formula; space group; system; functional; remark; theoretical smallest direct gap [eV]; observed
PTO (PbTiO₃); No. 38; using the PbZrO₃ cell parameters; GW (G₀W₀@PBE); -; 4.438; -
carbon (C); No. 227; -; HSE06@PBE; -; 6.904; smallest direct gap = 7.3 eV (diamond, 298 K)
silica (SiO₂); No. 33; (001) biaxial strain, ε∥ = +3%, ε⊥ = 0; HSE06@PBE; -; 7.238; unstrained SiO2 (P42/mnm): optical gap = 8.75 eV (single crystal, 290 K, optical absorption threshold)
In₃B₄P₇; No. 8; at p = 2 GPa; r2SCANh; doubtful; 0.835; -
AlBN₂; No. 156; -; GW (G₀W₀@PBE); -; 6.635; -
BaSnGe₃O₉; No. 188; (101̄0)-plane biaxial strain: +3.6%; PBE+D3; -; 2.660; -
Bi₂Al₄O₉; No. 55; (001)-plane biaxial strain: -2%; PBE0@PBE; -; 4.580; -
wurtzite AlN; P63mc; +0.5% uniaxial strain along [1-100]; GW (G₀W₀@PBE); -; 5.610; unstrained AlN (P63mc): band gap = 6.0 eV (direct)